Computed values

1. cubic AlYMg₂ (#225): WC average DOS within approximately ±0.2 eV of the Fermi level 0.438 states/eV per atom, mean magnitude of the group velocity on the Fermi surface 5.715 10⁵ m/s
2. tetragonal NaGaTe₂ (#115), -0.5% biaxial strain in the (001) plane: DFT (PBEsol) optical absorption threshold at 10 per micron 2.300 eV, reflectance at 589 nm 27.66 %, refractive index at 589 nm 3.202, k at 589 nm 0.220, refractive index at 193 nm 1.439, k at 193 nm 2.146
3. hexagonal TiCrAs (#189): HSE06 hybrid DFT (remark: doubtful: it includes the strain energy of another functional's geometry) ΔE_f -0.38 eV atom⁻¹
4. monoclinic C₄H₉N₇ (#11), at 6 GPa: rVV10 V/N 7.2 Å3/atom [measured: C4H9N7 (P21/m) at ambient pressure: volume = 9.42 Å³/atom (273 K, diffraction)]
5. orthorhombic NbOBr₃ (niobium oxytribromide) (#39): MS1 (remark: doubtful) direction-averaged hole mass m_h (harmonic mean) 1.874 m_e
6. HgS (P3121): r2SCAN meta-GGA (remark: doubtful: it includes the strain energy of another functional's geometry) energy relative to the P3221 phase 179.3 meV per atom
7. Ti2NbCu12 (I4/m): r2SCAN+SOC average DOS within approximately ±0.4 eV of the Fermi level 0.543 states/eV per atom
8. hexagonal Mg₃Ni₂PdGa₃ (#174), -1% uniaxial strain along [11-20]: r2SCAN meta-GGA (remark: doubtful) strain energy 0.612 meV per atom
9. orthorhombic Ti₆MoCo₅ (#71): mBEEF average DOS within approximately ±0.4 eV of the Fermi level 0.560 states/eV per atom, spin polarization near the Fermi level 47.46 %, highest spin magnetic moment among all atomic sites 1.351 μB
10. orthorhombic MgCu₂SiS₄ (#31), +0.75% biaxial strain in the (100) plane: r2SCAN meta-GGA CBM effective mass 0.26 m_e
11. TiSn4S8Se2 (C2/m): r2SCAN+D3(BJ) calculated bandgap energy 0.44 eV
12. In5N3As2 (I4/mmm), at 3 GPa: r2SCAN meta-GGA (remark: doubtful: the k-mesh, or the interpolation on it, may be too coarse) average DOS within approximately ±0.2 eV of the Fermi level 0.349 states/eV per atom
13. monoclinic CsTaN₂O₈ (#12): HSE06 hybrid DFT optical absorption threshold at 10 per micron 4.923 eV, reflectance at 589 nm 8.291 %, refractive index at 589 nm 1.809, k at 589 nm 0.000, refractive index at 193 nm 1.551, k at 193 nm 0.763
14. orthorhombic Ti₄Pd₄AgAu₃ (#44): PET-OMat-S (machine-learned potential) (remark: without LO-TO splitting) highest Γ-point phonon frequency 236 cm^-1
15. orthorhombic Ta₂Nb₃Hg (#65): optB88-vdW average DOS within approximately ±0.2 eV of the Fermi level 0.975 states/eV per atom
16. trigonal Li₂Ta₂SeTe₃ (#156), at 4 GPa: CHGNet 0.3.0 (machine-learned potential) Voigt–Reuss–Hill shear modulus 21.66 GPa, polycrystalline Young's modulus (Hill) 59.03 GPa, elastic modulus C11 96.70 GPa, elastic modulus C12 63.22 GPa, elastic modulus C13 57.46 GPa, elastic modulus C33 95.50 GPa